DFT results

At the r2SCAN+rVV10 level, Mo2FeB2 in P4/mbm (+2.4% (110) biaxial strain) shows a volume of 10.8 Å³ per atom. When unstrained Mo2FeB2 (P4/mbm) is measured, the volume is 10.60 Å³/atom (diffraction).